DFT results

When Ca2CoTeO6 (P21/c) (spins ferromagnetic) is calculated with DFT-r2SCAN (remark: doubtful), the directional harmonic mean hole mass ⟨1/mh*⟩⁻¹ is 6.950 m_e.

We ran BLYP on CaIrNi (#74) and found that its computed energy band gap is 0.00 eV.

When FeCo3Pt (#11) ((001) in-plane biaxial strain of -1.5%) is calculated with DFT-PBEsol, the net spin moment is 1.58 μB/atom.

We ran DFT-HSE06 on SrGeF (#166) and found that its Debye characteristic temperature from elastic data is 337.3 K.

We ran DFT-r2SCAN on Cu4SnGeTe6 (Cm) and found that its a-axis length is 7.398 Å, its lattice constant b is 12.83 Å, its unit-cell edge length c is 7.397 Å, its crystal density is 6.038 g/cc, its mean NN distance is 2.585 Å and its β angle of the conventional unit cell is 108.4 deg.

We ran PBEsol+DMFT on K3MoS4 (#217) and found that its computed energy band gap is 0.00 eV.

We ran DFT (LDA) on Ba2AsVN4 (#99) and found that its density of states within about 0.2 eV of the Fermi energy is 0.181 states/eV per atom.

When ordered Sc0.5Ga0.25Al0.25N (#82) (uniaxially strained by +3% along [110], zero transverse strain) is calculated with DFT-r2SCAN, the E_strain is 8.817 meV/atom and the uniaxial stress (tension positive) is 7.367 GPa.

When Ta2NbW5 (#69) is calculated with DFT-HSE06, the density of states within about 0.4 eV of the Fermi energy is 0.468 states/eV per atom.

We ran SevenNet-0 (machine-learned potential) on CeCoNiAs2 (#129) (uniaxially strained by -1.2% along [110]) and found that its average volume per atom is 16.3 Å³ per atom.

When InSc3N4 (R3m) is calculated with DFT-r2SCAN, the modulus of rigidity (Hill average) is 48.73 GPa, the modulus of elasticity (Hill average) is 131.6 GPa, the C11 is 234.1 GPa, the C12 is 114.7 GPa and the C13 is 94.81 GPa.

We ran AM05 on L12 Pt3Sn (Pm-3m) and found that its average volume per atom is 15.9 Å³ per atom. Measurements on it find a volume of 16.00 Å³/atom (diffraction).

When BaSrCa2P2O (#107) is calculated with DFT-r2SCAN, the average volume per atom is 24.8 Å³ per atom.

We ran rev-vdW-DF2 on SiCl3 (R-3) and found that its average volume per atom is 28.4 Å³ per atom.

We ran DFT-r2SCAN on Sr3PbCu2O6 (#2) (ordered P-1 structure with 44% unlike-atom pairs) and found that its formation enthalpy is -1.97 eV per atom.

When HfSn4S4Se6 (P3m1) is calculated with PET-OMat-S+D3(BJ) (machine-learned potential), the lowest optical phonon frequency at Γ (imaginary shown as negative) is 12.94 cm-1.

When CuGe2Sb3 (Cc) (at 1 GPa) is calculated with PET-OMAD-S (machine-learned potential), the average volume per atom is 26.8 Å³ per atom.

When Sn13C (#119) (under 4 GPa) is calculated with DFT-PBEsol, the density of states within about 0.4 eV of the Fermi energy is 0.200 states/eV per atom.

When CaCu2SiTe3S (Pc) is calculated with DFT-r2SCAN (remark: doubtful), the directional harmonic mean hole mass ⟨1/mh*⟩⁻¹ is 0.735 m_e.

When strontium hexaboride (#221) is calculated with DFT-r2SCAN, the modulus of rigidity (Hill average) is 119.5 GPa, the modulus of elasticity (Hill average) is 284.3 GPa, the C11 is 434.1 GPa, the C12 is 12.35 GPa, the C44 is 80.08 GPa and the Hill-averaged Poisson ratio is 0.190.

When a sheet of ordered Hf0.75Ti0.25S2 (biaxially strained in plane by +3%) is calculated with GW (G₀W₀@PBE), the computed minimum vertical band gap is 2.663 eV.

We ran MACE-MPA-0 (machine-learned potential) on Ag5Zn3 (#65) and found that its lowest optical phonon frequency at Γ (imaginary shown as negative) is 33.40 cm-1.

We ran r2SCAN+D3(BJ) on C2ClNO (#2) (under 0.5 GPa) (remark: doubtful) and found that its directional harmonic mean hole mass ⟨1/mh*⟩⁻¹ is 4.072 m_e.

When Ti3Mo5 (#123) ((110) in-plane biaxial strain of -1.2%) is calculated with DFT-PBEsol, the density of states within about 0.2 eV of the Fermi energy is 1.010 states/eV per atom, the E_strain is 3.754 meV/atom and the mean biaxial stress (tension positive) is -3.271 GPa.

We ran PBEsol+D3 on Mg2HgCdTe4 (P3m1) and found that its computed minimum vertical band gap is 0.840 eV.

We ran DFT-r2SCAN on AlCu6 (C2/m) (on the lattice of CoCu6) and found that its density of states within about 0.2 eV of the Fermi energy is 0.270 states/eV per atom.

When Ti2ZrMoSe8 (C2/m) (+3% biaxial strain in the (100) plane) is calculated with HISS, the computed energy band gap is 0.00 eV.

When ScSb3Se4Te2 (Cm) is calculated with r2SCAN+D3(BJ), the formation enthalpy is -0.60 eV per atom.

When TaSiGe (P3112) (-2.4% uniaxial strain along [0001]) is calculated with DFT-r2SCAN, the a-axis length is 4.898 Å, the unit-cell edge length c is 6.489 Å, the crystal density is 10.41 g/cc, the mean NN distance is 2.569 Å, the shortest Ge–neighbor distance in the first coordination shell is 2.556 Å and the d_max from Ge to its first coordination shell is 2.898 Å.

When Ta5CN4 (#166) is calculated with MACE-MPA-0 (machine-learned potential), the formation enthalpy is -0.89 eV per atom.

When Bi3NbO7 (#20) ((010) in-plane biaxial strain of +0.8%) is calculated with DFT-r2SCAN, the average volume per atom is 15.0 Å³ per atom.

We ran DFT-r2SCAN on CoAuCuBi3 (#164) (-2.4% equibiaxial strain in (11-20), other strain components zero) and found that its density of states within about 0.4 eV of the Fermi energy is 0.561 states/eV per atom, its E_strain is 16.95 meV/atom and its mean biaxial stress (tension positive) is -5.351 GPa.